Simulation summary

We ran HSE06 on cadmium substituting for indium in NaAgIn2Te4 (I-42m) (1 in 8) and found that its calculated largest spacing between adjacent energy levels near the Fermi level is 1.042 eV and its calculated HOMO-LUMO gap is 0.000 eV.

We ran HSE06 on germanium substituting for arsenic (site 1 of 2) in Al3PAs2 (P6_3mc) (1 in 16) and found that its calculated largest spacing between adjacent energy levels near the Fermi level is 1.734 eV and its calculated HOMO-LUMO gap is 0.000 eV.

We ran r²SCAN on Bi6As2SbS11 (Cm) (middle pair) and found that its calculated largest spacing between adjacent energy levels near the Fermi level is 0.695 eV and its calculated HOMO-LUMO gap is 0.695 eV.

We ran PBE0 on a neutral indium vacancy defect (site 2 of 4) in In4AlP4Sb (Cm) (30-atom cell) and found that its calculated largest spacing between adjacent energy levels near the Fermi level is 0.519 eV, its calculated HOMO-LUMO gap is 0.000 eV and its maximum atom-resolved spin moment is 0.204 Bohr magnetons.

We ran HSE06 on zinc-blende GaP (F-43m) and found that its calculated largest spacing between adjacent energy levels near the Fermi level is 2.270 eV and its calculated HOMO-LUMO gap is 2.270 eV. In the lab, it shows a band gap of 2.26 eV (zinc blende, indirect).

We ran HSE06 on neutral oxygen in an interstitial position in Na2AgCl3 (I4/mmm) (30-atom cell) and found that its calculated largest spacing between adjacent energy levels near the Fermi level is 3.590 eV and its calculated HOMO-LUMO gap is 3.590 eV.

We ran HSE06 on BaCaZnS3 (Cmcm) and found that its calculated largest spacing between adjacent energy levels near the Fermi level is 3.155 eV and its calculated HOMO-LUMO gap is 3.155 eV.

We ran HSE06 on ordered Si0.5Ge0.5 (R3m) and found that its calculated largest spacing between adjacent energy levels near the Fermi level is 1.007 eV and its calculated HOMO-LUMO gap is 1.007 eV. Experiment gives Si0.5Ge0.5 (alloy, amorphous) an optical gap of 1.45 eV (film, hydrogenated a-Si,Ge:H, about 50 at.% Ge, glow discharge, Tauc plot).

We ran LDA on Cd4AlZn7S12 (P3m1) (middle pair) and found that its calculated largest spacing between adjacent energy levels near the Fermi level is 1.169 eV and its calculated HOMO-LUMO gap is 0.000 eV.

We ran GGA-PBEsol on a neutral zinc vacancy defect in Cd3ZnSeTe3 (Pm) (32-atom cell) and found that its calculated largest spacing between adjacent energy levels near the Fermi level is 0.664 eV and its calculated HOMO-LUMO gap is 0.000 eV.

When manganese substituting for silicon in hexagonal CrSi2 (1 in 18) is calculated with B1WC (remark: doubtful: the moment doesn't fit the electron count, so bands are partly filled on this k-mesh), the calculated largest spacing between adjacent energy levels near the Fermi level is 0.237 eV, the calculated HOMO-LUMO gap is 0.000 eV, the M_tot per cell is 3.75 Bohr magnetons and the maximum atom-resolved spin moment is 3.530 Bohr magnetons. As measured, undoped CrSi2 (hexagonal C40, P6222) has a band gap of 0.4 eV (quoted from earlier experiments).

When a neutral tellurium vacancy defect (site 1 of 6) in ScSb5Se3Te6 (P1) (30-atom cell) is calculated with HISS+SOC, the calculated largest spacing between adjacent energy levels near the Fermi level is 0.873 eV and the calculated HOMO-LUMO gap is 0.873 eV.

When nitrogen substituting for phosphorus in Ga4Al2PAs5 (R3) (1 in 4) is calculated with vdW-DF3-opt1, the calculated largest spacing between adjacent energy levels near the Fermi level is 0.303 eV and the calculated HOMO-LUMO gap is 0.303 eV.

When Mg3V2O8 (Cmce) is calculated with HISS, the calculated largest spacing between adjacent energy levels near the Fermi level is 5.842 eV and the calculated HOMO-LUMO gap is 5.842 eV. In experiments on Mg3V2O8 (Cmce), the optical gap is 3.85 eV (fundamental absorption boundary, optical absorption).

When a neutral phosphorus vacancy defect in Li2Ba2PSb (P-6m2) (24-atom cell) is calculated with HSE06, the calculated largest spacing between adjacent energy levels near the Fermi level is 0.563 eV and the calculated HOMO-LUMO gap is 0.000 eV.

We ran LC-ωPBE on Ti4AlN3 MAX phase (remark: doubtful) and found that its calculated largest spacing between adjacent energy levels near the Fermi level is 2.028 eV and its calculated HOMO-LUMO gap is 2.028 eV. As measured, it has a band gap of 0 eV (a metal, no gap).